r²SCAN gives Mg2TiO4 (dimagnesium titanate) in No. 227 (lattice parameters set to Mg2SiO4 values) (remark: without LO-TO splitting) a highest zone-center phonon frequency of 884 cm⁻¹. In the lab, unstrained Mg2TiO4 (alloy, Fd-3m) shows a highest zone-centre phonon of 728 cm⁻¹ (Raman spectroscopy).
PET-OMat-S (machine-learned potential) gives Hf2ZrGeO8 in No. 160 a volume of 10.6 Å³ per atom.
GGA-PBE predicts that CdSc4Te7 in P-3m1 (remark: doubtful: it includes the strain energy of another functional's geometry) has a formation energy of -1.01 eV per atom.
LDA predicts that CaTi2GeO6 in No. 225 has a mean electron effective mass of 0.55 electron masses.
GGA-PBE predicts that ordered Sn0.25Si0.75C in No. 156 (+2.25% (0001) biaxial strain, out-of-plane dimension fixed) has a mean distance to the nearest neighbour of 1.933 Å, a shortest distance from Si to its first shell of neighbours of 1.872 Å and a longest distance from Si to its first shell of neighbours of 1.995 Å.
GGA-PBE predicts that Co4Pt2TiNiAl8 in Imm2 (+3% biaxial strain in the (001) plane, other dimensions held) has a density of states within about 0.4 eV of the Fermi level of 0.582 states/eV per atom, an energy relative to the unstrained cell of 24.25 meV/atom and a mean in-plane stress, positive in tension of 9.307 GPa.
PET-MAD-S 1.6 (machine-learned potential) predicts that V2Se8I in No. 97 has a volume of 26.9 Å³ per atom.
LDA+U predicts that VSnS4 in No. 156 has a largest spin moment on one atom of 1.407 μB.
r²SCAN gives In2GaP2Bi in No. 156 ((0001) biaxial strain, ε = -1.5%) a lattice constant a of 4.211 Å, a lattice constant c of 10.56 Å, a density of 5.841 g/cm³, a mean distance to the nearest neighbour of 2.510 Å, a shortest distance from In to its first shell of neighbours of 2.565 Å and a longest distance from In to its first shell of neighbours of 2.904 Å.
vdW-DF-cx predicts that Hf2WN3 in Immm (at 12 GPa) has a density of states within about 0.2 eV of the Fermi level of 0.319 states/eV per atom.
GW (G0W0@PBEsol) gives h-BN in P63/mmc a calculated band gap of 5.09 eV. When it is measured, the band gap is 6.4 eV (hexagonal, approximate).
GGA-PBE predicts that FeCo2Pd2 in No. 139 has a net magnetic moment of 1.39 μB per atom.
LDA predicts that Ge5Sn in No. 119 ([001] axis strained uniaxially by +0.75%) has a density of states within about 0.2 eV of the Fermi level of 0.049 states/eV per atom, an energy relative to the unstrained cell of 0.321 meV/atom and a uniaxial stress, positive in tension of 0.580 GPa.
SevenNet-l3i5 (machine-learned potential) gives KLaHf2Se6 in No. 123 a shear modulus (Hill average) of 22.47 GPa, a Young's modulus (Hill average) of 60.40 GPa, an elastic constant C11 of 117.4 GPa, an elastic constant C12 of 30.34 GPa, an elastic constant C13 of 39.16 GPa and an elastic constant C33 of 130.1 GPa.
GFN1-xTB (tight binding) gives ordered In0.5Ga0.5N in No. 156 (+3% (11-20) biaxial strain, out-of-plane dimension fixed) an energy relative to the unstrained cell of 16.47 meV/atom and a mean in-plane stress, positive in tension of 5.511 GPa.
MACE-MPA-0 (machine-learned potential) predicts that orthorhombic LaScO3 in Pnma has a lowest optical phonon at the zone centre (negative if imaginary) of 88.72 cm⁻¹.
GGA-PBE gives ordered PtGe0.5Si0.5 in No. 123 (8 GPa) a volume of 14.9 Å³ per atom.
HSE predicts that a freestanding sheet of Ge2MoCrSe6 (remark: not the ground state) has a largest spin moment on one atom of 3.309 μB.
GGA-PBE gives MnRuPt3Ni3 in P4mm (+3% biaxial strain in the (001) plane) a strain normal to the (001) plane of -3.781 %.
PET-MAD-S 1.6 (machine-learned potential) predicts that Ge3Si3C in No. 8 has a shear modulus (Hill average) of 62.51 GPa and a Young's modulus (Hill average) of 154.0 GPa.
GGA-PBEsol gives InGaAlSb3 in No. 156 a lowest optical phonon at the zone centre (negative if imaginary) of 24.91 cm⁻¹.
GGA-PBE gives TiY2Ge2 in No. 127 a formation energy of -0.73 eV per atom.
rigid-ion Morse (force field) gives Sc2GeSiO7 in No. 8 a volume of 12.1 Å³ per atom.
GGA-PBE gives ordered Co2Hf0.5Zr0.5Si2 in No. 12 a density of states within about 0.2 eV of the Fermi level of 0.497 states/eV per atom.
GGA-PBEsol predicts that SrAg2As2 in No. 129 has a density of states within about 0.2 eV of the Fermi level of 0.301 states/eV per atom.
SCAN predicts that ordered Sr0.5Ba0.5HfO3 in No. 225 (remark: doubtful: it includes the strain energy of another functional's geometry) has a formation energy of -3.74 eV per atom.
MACE-MPA-0 (machine-learned potential) gives SbNbO4 in Pna21 (+0.5% biaxial strain in the (001) plane) an energy relative to the unstrained cell of 0.285 meV/atom and a mean in-plane stress, positive in tension of 0.647 GPa.
PET-OMat-S (machine-learned potential) predicts that AgCrHfS4 in No. 10 ([100] axis strained uniaxially by -0.8%) has a volume of 20.5 Å³ per atom.
GGA-PBE gives NaNbO2 in No. 166 (remark: doubtful) a mean Fermi velocity of 3.710 10⁵ m/s.
PET-MAD-S 1.6 (machine-learned potential) predicts that LiAg2Ga in No. 225 (lattice parameters set to LiAg2Al values) (remark: without LO-TO splitting) has a highest zone-center phonon frequency of 344 cm⁻¹.
EAM (force field) gives Co2CuAl2 in No. 166 ((0001) biaxial strain, ε = -2.4%) a volume of 12.9 Å³ per atom.
GGA-PBE gives Fe3Si (triiron silicide) in No. 221 a volume of 11.4 Å³ per atom. In experiments on Fe3Si (Fm-3m), the volume is 11.24 Å³/atom (diffraction).